Calculated properties

Q: What does PET-OMat-S (machine-learned potential) give for tetragonal Nb₄VRh₅ (space group P4/mmm)?
A: The volume is 15.5 Å³ per atom.

Task: estimate the rev-vdW-DF2 result for monoclinic SeOCl₂ (space group P2₁/m) (remark: doubtful: two programs disagree under rev-vdW-DF2).
Answer: volume 23.9 Å³ per atom

Q: What does r2SCAN+SOC give for tetragonal Ta₂WGe₂ (space group P4/mbm) (-1.5% biaxial strain in the (001) plane)?
A: The volume is 15.8 Å³ per atom.

Q: What does rigid-ion Morse (force field) give for orthorhombic ZnSiO₃ (space group Pnma)?
A: The volume is 8.6 Å³ per atom.
In experiments on ZnSiO3 (C2/c), the volume is 11.05 Å³/atom (diffraction).

Q: What does PBEsol give for monoclinic CrTa₄ZrB₆ (space group P2/m)?
A: The volume is 11.7 Å³ per atom.

Task: estimate the r2SCAN result for Co2Si-type Ni₂Ge.
Answer: volume 11.6 Å³ per atom

Task: estimate the PBEsol+D3(BJ) result for tetragonal AuBSe₂ (space group I4̄2d).
Answer: volume 18.1 Å³ per atom

Q: What does SCAN+rVV10 give for tetragonal Li₂CaAsP (space group I4mm)?
A: The volume is 17.9 Å³ per atom.

Q: What does PET-MAD-S 1.6 (machine-learned potential) give for orthorhombic Fr₃NaBrCl₃ (space group Amm2)?
A: The volume is 40.5 Å³ per atom.

Task: estimate the PET-OMat-S (machine-learned potential) result for tetragonal CuGaSnSe₄ (space group I4̄) (+1% biaxial strain in the (001) plane).
Answer: volume 26.2 Å³ per atom

Task: estimate the PBEsol result for cubic HfFe₄Pd (space group F4̄3m).
Answer: volume 12.8 Å³ per atom

Task: estimate the HSE06+D3(BJ) result for C14H9I (space group Pnma) (at 3 GPa).
Answer: volume 9.5 Å³ per atom
As measured, C14H9I (Pnma) at ambient pressure has a volume of 11.48 Å³/atom (293 K, diffraction).